Computed values

With PBEsol, we obtain for ordered GaTe₀.₂₅Se₀.₇₅ [P3m1] ([0001] axis strained uniaxially by +1%) a hole conductivity effective mass (directional harmonic mean) of 0.150 m_e.
Calculations on delta-niobium mononitride with revTPSS yield an atomic volume of 11.0 Å^3/atom. As measured, it has a volume of 10.52 Å³/atom (diffraction).
With LDA, we obtain for ordered MgGe₀.₅Si₀.₅N₂ [Pc] an atomic volume of 11.0 Å^3/atom.
Calculations on copper aluminum telluride [I-42d] ([110] axis strained uniaxially by +2.4%) with PBE yield an a of 6.165 angstrom, a c-axis lattice parameter of 11.94 angstrom, a density of 5.062 g/cc, a mean distance to the closest neighbouring atom of 2.619 angstrom, a min. Al–1NN distance of 2.663 angstrom and a longest Al–X distance (X = first-shell neighbor) of 2.678 angstrom. Measurements on unstrained CuAlTe2 (chalcopyrite, I-42d) find a = 5.976, c = 11.8 Å (298 K) and a density of 5.5 g/cm³.
With PW91, we obtain for TiCrCN [P4/mmm] (-3% axial strain along [100] at fixed cross-section) (remark: not the ground state) a magnetic moment per atom of 0.48 μ_B/atom.
Calculations on Fe₇Mn₂Ca₄O₁₇ [P1] with PBE+U yield a magnetic moment per atom of 0.53 μ_B/atom.
Calculations on BaSrTiSnO6 [Pmmm] (+2.4% biaxial strain in the (100) plane, other dimensions held) with LDA yield a mean distance to the closest neighbouring atom of 2.162 angstrom, a min. Sr–1NN distance of 2.830 angstrom and a longest Sr–X distance (X = first-shell neighbor) of 2.890 angstrom.
Calculations on Pb₇Se₆Te [C2/m] with LDA (remark: doubtful: it includes the strain energy of another functional's geometry) yield a formation energy of -0.49 eV atom⁻¹.
Calculations on LuScSi2O7 [C2] with PBE (remark: doubtful: it includes the strain energy of another functional's geometry) yield a formation energy of -3.18 eV atom⁻¹.
Calculations on calcite-type zinc(II) carbonate (at 5 GPa) with PBEsol yield an atomic volume of 9.0 Å^3/atom. Experiment gives ZnCO3 (R-3c) at ambient pressure a volume of 9.39 Å³/atom (diffraction).
Calculations on VCa₃CAs₂ [P-6m2] with PBE (remark: doubtful: the run may have ended in a false, metastable or unconverged electronic or spin state) yield a density of states within about 0.2 eV of the Fermi energy of 0.941 states/eV per atom and a largest local magnetic moment (spin contribution) of 0.000 Bohr magnetons.
With PBEsol, we obtain for MoHfEuKO₆ [F-43m] a density of 7.259 g/cc, a mean distance to the closest neighbouring atom of 2.135 angstrom, an a of 8.009 angstrom and a mean distance d_avg of the 6 nearest atoms from the Mo site of 1.948 angstrom.
With PBE0@PBE, we obtain for ZnSnF6 [Pm] (-4.5% biaxial strain in the (100) plane, other dimensions held) a calculated E_gap of 5.04 eV.
Calculations on Zn₂MgO₃ [C2/m] ((001) biaxial strain, ε = +0.75%) with PBEsol yield an atomic volume of 9.7 Å^3/atom.
With PET-OMat-S (machine-learned potential), we obtain for ordered CdSe₀.₅Te₀.₅ [P3m1] ((0001) biaxial strain, ε = -1.5%) an energy difference ΔE with respect to the unstrained lattice of 3.288 meV per atom and an average in-plane stress (tensile positive) of -1.082 GPa.
Calculations on PbGe4STe4 [R3m] with rVV10 yield an atomic volume of 29.1 Å^3/atom.
Calculations on a freestanding sheet of Bi₂Se₂Te (biaxial strain ε_∥ = -1.6%) with RPBE+D3 yield an energy difference ΔE with respect to the unstrained lattice of 4.463 meV per atom and a mean normal membrane stress (tension positive) of -1.339 N/m.
Calculations on a freestanding sheet of ReVS₄ (biaxial strain ε_∥ = +2%) with PBEsol yield a calculated E_gap of 0.96 eV.
With MACE-MPA-0 (machine-learned potential), we obtain for ZnPb₅S₄Se₂ [Amm2] (remark: doubtful: it includes the strain energy of another functional's geometry) a formation energy of -0.40 eV atom⁻¹.
With PBE+U, we obtain for ilmenite-type nickel titanium oxide ([1-100] axis strained uniaxially by -1.2%) a magnetic moment per atom of 0.40 μ_B/atom. In experiments on unstrained NiTiO3 (R-3), the saturation moment per atom is 0.446 μB (in a saturating field, 1.5 K, pulsed-field magnetisation).
Calculations on NbZrHfN₃ [I4mm] ((001) biaxial strain, ε = +1.6%) with PBEsol yield an a of 3.214 angstrom, a c-axis lattice parameter of 13.38 angstrom, a density of 9.717 g/cc, a mean distance to the closest neighbouring atom of 2.201 angstrom, a min. N–1NN distance of 2.140 angstrom and a longest N–X distance (X = first-shell neighbor) of 2.319 angstrom.
Calculations on ordered MnS₀.₅Se₀.₅ [R-3m] with SevenNet-0 (machine-learned potential) yield a lowest zone-center optical phonon frequency (negative if imaginary) of 104.0 1/cm.
With PBE+D3(BJ), we obtain for rock-salt SnAs [Fm-3m] (at 4 GPa) a density of states within about 0.2 eV of the Fermi energy of 0.297 states/eV per atom and a ⟨v_F⟩ of 15.52 10⁵ m/s.
With r²SCAN, we obtain for Zr₂TiS₆ [Immm] a density of states within about 0.2 eV of the Fermi energy of 0.323 states/eV per atom, a spin polarisation in the vicinity of the Fermi level of 58.89 % and a largest local magnetic moment (spin contribution) of 0.154 Bohr magnetons.